First-principles data

Compound  Symmetry  Theory  Result  lab value
Sc5Ge3  P63/mcm  r2SCAN meta-GGA  cell parameter a 7.937 angstrom  a = 7.939, c = 5.883 Å (Mn5Si3 type, x-ray diffraction)
AlN  F-43m  vdW-DF2  cell parameter a 4.440 angstrom  a = 4.38 Å (zincblende, metastable polytype)
Gd5Si3  P6_3/mcm  B3LYP  cell parameter a 8.676 angstrom; length of lattice vector c 6.488 angstrom  a = 8.51 Å
cubic Hf3N4  I-43d  revTPSS  cell parameter a 6.679 angstrom  a = 6.702 Å (powder)
L21 AlZrNi2  -  optB86b-vdW  cell parameter a 6.092 angstrom  a = 6.12 Å
Pd3P2S8  P-3m1  r2SCAN meta-GGA  cell parameter a 7.057 angstrom; length of lattice vector c 7.318 angstrom  a = 6.836, c = 7.239 Å (trigonal, single crystal)
olivine Mg2SiO4  -  r2SCAN+rVV10  cell parameter a 10.144 angstrom; b-axis length 5.957 angstrom; length of lattice vector c 4.745 angstrom  a = 10.194 Å (single crystal, 296 K, back-reflection Weissenberg X-ray, on the paper's own axes)
1T-VSe2  P-3m1  SCAN  cell parameter a 3.405 angstrom; length of lattice vector c 6.348 angstrom  a = 3.353, c = 6.101 Å (CdI2 type)